First-principles data

DFT-PBE gives Zn₂Sc₂(CN₂)₅ (space group P1̄, #2) a net magnetic moment μ of 0.00 μ_B/atom.

r2SCAN+rVV10 gives HfCl₂ (space group Pnma, #62) a net magnetic moment μ of 0.00 μ_B/atom.

r2SCAN+U gives K₂NiPdF₆ (space group P4/mbm, #127) a net magnetic moment μ of 0.00 μ_B/atom.

r2SCAN+rVV10 predicts that Na2SnS3 (space group Cmc21) has a net magnetic moment μ of 0.00 μ_B/atom.

DFT (r2SCAN) predicts that YMnFeO₄ (space group P2/m, #10) has a net magnetic moment μ of 0.00 μ_B/atom.

HSEsol predicts that defect chalcopyrite CdAl₂S₄ has a net magnetic moment μ of 0.00 μ_B/atom.

r2SCAN+U gives BaV₂O₅(OH) (space group P1, #1) a net magnetic moment μ of 0.00 μ_B/atom.

r2SCAN+rVV10 predicts that EuCuBi (space group P6₃/mmc, #194) has a net magnetic moment μ of 2.34 μ_B/atom. When it is measured, the saturation moment per atom is 2.43 μB (hexagonal ZrBeSi-type, single crystal, in a saturating field, along c, 2 K, isothermal magnetisation up to 16 T).

hybrid DFT (HSE06) predicts that layered LiNbO₂ has a net magnetic moment μ of 0.00 μ_B/atom.

r2SCAN+rVV10 predicts that NaC₉ (space group Cmmm, #65) has a net magnetic moment μ of 0.00 μ_B/atom.

DFT-PBE predicts that KCrOF₂ (space group Pmma, #51) has a net magnetic moment μ of 0.00 μ_B/atom.

DFT (r2SCAN) predicts that Na₂BeCoO₄ (space group Pc, #7) has a net magnetic moment μ of 0.00 μ_B/atom.